Calculated properties

When AgAuTe [Cmcm] (-4.5% uniaxial strain along [001], other dimensions held) is calculated with PET-OMat-S+D3(BJ) (machine-learned potential) (remark: doubtful: it relaxed to a cell whose proportions differ from the given one's by over 8%; without LO-TO splitting), the maximum zone-center phonon frequency (no LO-TO splitting) is 184 cm-1.
We ran PET-OMat-S (machine-learned potential) on InB$_5$Al$_2$N$_8$ [I$\bar{4}$m2, tetragonal] (remark: without LO-TO splitting) and found that its maximum zone-center phonon frequency (no LO-TO splitting) is 1011 cm-1.
When Lu$_2$YN$_3$ [Immm, orthorhombic] is calculated with DFT (PBE) (remark: without LO-TO splitting), the maximum zone-center phonon frequency (no LO-TO splitting) is 498 cm-1.
When Cd$_2$BeSSe$_2$ [I$\bar{4}$m2, tetragonal] is calculated with DFT (PBE) (remark: without LO-TO splitting), the maximum zone-center phonon frequency (no LO-TO splitting) is 471 cm-1.
We ran PET-OMat-S (machine-learned potential) on TiTaRu$_2$ [P4/mmm, tetragonal] (uniaxial [001] strain of -1%) (remark: without LO-TO splitting) and found that its maximum zone-center phonon frequency (no LO-TO splitting) is 273 cm-1.
We ran DFT (PBEsol) on LaRh$_3$B [Pm$\bar{3}$m, cubic] (uniaxial [001] strain of +1.5%) (remark: without LO-TO splitting) and found that its maximum zone-center phonon frequency (no LO-TO splitting) is 499 cm-1.
When w-AlN (under biaxial strain of +2.4% in the (11$\bar{2}$0) plane) is calculated with rSCAN (remark: without LO-TO splitting), the maximum zone-center phonon frequency (no LO-TO splitting) is 715 cm-1. When AlN (F-43m) is measured, the highest zone-centre phonon is 646 cm⁻¹ (film, infrared spectroscopic ellipsometry).
When CaGeS$_2$ [R$\bar{3}$m, rhombohedral] is calculated with SevenNet-0 (machine-learned potential) (remark: without LO-TO splitting), the maximum zone-center phonon frequency (no LO-TO splitting) is 280 cm-1.
We ran DFT (PBE) on rutile TiO$_2$ (uniaxial [001] strain of +2%) (remark: without LO-TO splitting) and found that its maximum zone-center phonon frequency (no LO-TO splitting) is 766 cm-1. Experimentally, unstrained TiO2 (rutile, P42/mnm) has a highest zone-centre phonon of 826 cm⁻¹ (B2g, highest Raman-active mode).
When AuAgSn$_2$ [Imm2, orthorhombic] is calculated with PET-OMat-S (machine-learned potential) (remark: without LO-TO splitting), the maximum zone-center phonon frequency (no LO-TO splitting) is 177 cm-1.
We ran MACE-MPA-0 (machine-learned potential) on InScO$_3$ [P6$_3$/mmc, hexagonal] (remark: without LO-TO splitting) and found that its maximum zone-center phonon frequency (no LO-TO splitting) is 567 cm-1.
When HfZr3O8 [I-42m] is calculated with DFT (PBEsol) (remark: without LO-TO splitting), the maximum zone-center phonon frequency (no LO-TO splitting) is 694 cm-1.
We ran PET-OMAD-S+D3(BJ) (machine-learned potential) on PbSiP$_2$ [R3m, rhombohedral] (pressurized to 1 GPa) (remark: without LO-TO splitting) and found that its maximum zone-center phonon frequency (no LO-TO splitting) is 526 cm-1.
When ordered Sn$_{0.375}$Si$_{0.625}$ [P$\bar{4}$3m, cubic] is calculated with PET-OMAD-S (machine-learned potential) (remark: without LO-TO splitting), the maximum zone-center phonon frequency (no LO-TO splitting) is 418 cm-1.
We ran PET-MAD-S 1.6 (machine-learned potential) on ordered Ir$_2$In$_{0.5}$Al$_{0.5}$B$_2$ [C2/m, monoclinic] (remark: doubtful: it relaxed to a cell whose proportions differ from the given one's by over 8%; without LO-TO splitting) and found that its maximum zone-center phonon frequency (no LO-TO splitting) is 684 cm-1.
When Al4SbAs3 [P-43m] (-0.75% biaxial strain in the (001) plane) is calculated with PET-OMAD-S+D3(BJ) (machine-learned potential) (remark: without LO-TO splitting), the maximum zone-center phonon frequency (no LO-TO splitting) is 388 cm-1.
When TiMoAl$_6$ [P4/mmm, tetragonal] is calculated with PET-OMat-S (machine-learned potential) (remark: without LO-TO splitting), the maximum zone-center phonon frequency (no LO-TO splitting) is 368 cm-1.
We ran DFT-LDA on a nanosheet of SnCdSSe (under an in-plane biaxial strain of -1.6%) (remark: without LO-TO splitting) and found that its maximum zone-center phonon frequency (no LO-TO splitting) is 249 cm-1.
We ran PET-OMat-S (machine-learned potential) on MnFe$_6$Pt$_2$Pd [P4mm, tetragonal] (remark: without LO-TO splitting) and found that its maximum zone-center phonon frequency (no LO-TO splitting) is 268 cm-1.
When dhcp Pd [P6$_3$/mmc, hexagonal] is calculated with EAM (force field) (remark: without LO-TO splitting), the maximum zone-center phonon frequency (no LO-TO splitting) is 210 cm-1.
We ran DFT (PBE) on Ga$_3$NSb$_2$ [Imm2, orthorhombic] (remark: without LO-TO splitting) and found that its maximum zone-center phonon frequency (no LO-TO splitting) is 548 cm-1.
We ran DFT (PBEsol) on rhombohedral Sb [R$\bar{3}$m, rhombohedral] (remark: without LO-TO splitting) and found that its maximum zone-center phonon frequency (no LO-TO splitting) is 137 cm-1. In the lab, it shows a highest zone-centre phonon of 150.8 cm⁻¹ (single crystal, 290 K, femtosecond pump-probe reflectivity).
When rhombohedral perovskite LaAlO$_3$ (uniaxial [11$\bar{2}$0] strain of +2.25%) is calculated with MACE-MPA-0 (machine-learned potential) (remark: without LO-TO splitting), the maximum zone-center phonon frequency (no LO-TO splitting) is 703 cm-1.
We ran DFT (PBEsol) on L21 NbRu$_2$Al (remark: without LO-TO splitting) and found that its maximum zone-center phonon frequency (no LO-TO splitting) is 308 cm-1.